First-principles data

In experiments on RbZn4As3 (P4/mmm), the volume is 22.52 Å³/atom (200 K, diffraction). Within DFT-r2SCAN, RbZn4As3 in P4/mmm is found to have a volume of 22 Å³ per atom.
Measurements on TaTe2 (C2/m) find a volume of 26.32 Å³/atom (diffraction). 1T-tantalum ditelluride in P-3m1 was studied in r2SCAN+rVV10, where its volume equals 28 Å³ per atom.
Mg2LaTaO6 in R3 was studied in MACE-MPA-0 (machine-learned potential), where its volume equals 12 Å³ per atom.
Within DFT-r2SCAN, SrTiNiAs2 in F222 is found to have a volume of 21 Å³ per atom.
Experimentally, SO2 (Aea2) at ambient pressure has a volume of 18.45 Å³/atom (143 K, diffraction). Within HSE06+D3, sulfur dioxide (SO2) in Aea2 (at 2 GPa) is found to have a volume of 16 Å³ per atom.
MgAl2SnO6 in P-3m1 (at 4.5 GPa) was studied in SCAN+rVV10, where its volume equals 10 Å³ per atom.
Within DFT-HSE06, Au3Cu3P2S8 in P1 is found to have a volume of 20 Å³ per atom.
ScLu5N6 in C2/m was studied in DFT-PBEsol, where its volume equals 13 Å³ per atom.
ScHfN in P-6m2 (at 2.5 GPa) was studied in OFR2, where its volume equals 15 Å³ per atom.
fcc Ar in Fm-3m was studied in vdW-DF3-opt2, where its volume equals 35 Å³ per atom.
Within DFT-HSE06, K2NaGeOF5 in I4mm is found to have a volume of 14 Å³ per atom.
Within MACE-MPA-0 (machine-learned potential), Rb2PbCd2Se4 in C2/m (at 6 GPa) is found to have a volume of 27 Å³ per atom.
When unstrained Sn (I41/amd) is measured, the volume is 27.05 Å³/atom (diffraction). tin (Sn) in Cmcm (-1.5% biaxial strain in the (001) plane) was studied in PET-MAD-S 1.6 (machine-learned potential), where its volume equals 38 Å³ per atom.
TaNb7N4 in P3m1 was studied in DFT-PBEsol, where its volume equals 13 Å³ per atom.
Within PET-MAD-S 1.6 (machine-learned potential), Au3AgBi2In2 in Fmmm (remark: doubtful: it relaxed to a cell whose proportions differ from the given one's by over 8%) is found to have a volume of 23 Å³ per atom.
CaCdCu4O6 in Pmm2 was studied in DFT-PBEsol, where its volume equals 12 Å³ per atom.